Computed values

8H-silicon carbide, P63mc starting geometry (form 1) by DFT-LDA -> total energy per atom referenced to the zinc-blende (B3) structure -0.78 meV/atom
L12 scandium trialuminide by GGA-PBEsol -> mean density of states in a window of roughly ±0.4 eV centred on E_F 0.326 states/eV per atom, G_VRH 75.97 GPa, E_Hill 178.8 GPa, elastic stiffness constant C11 190.8 GPa, elastic stiffness constant C12 42.94 GPa, elastic stiffness constant C44 77.35 GPa; vs experimental value: shear modulus 68 GPa, Young's modulus 166 GPa (L1_2, 298 K)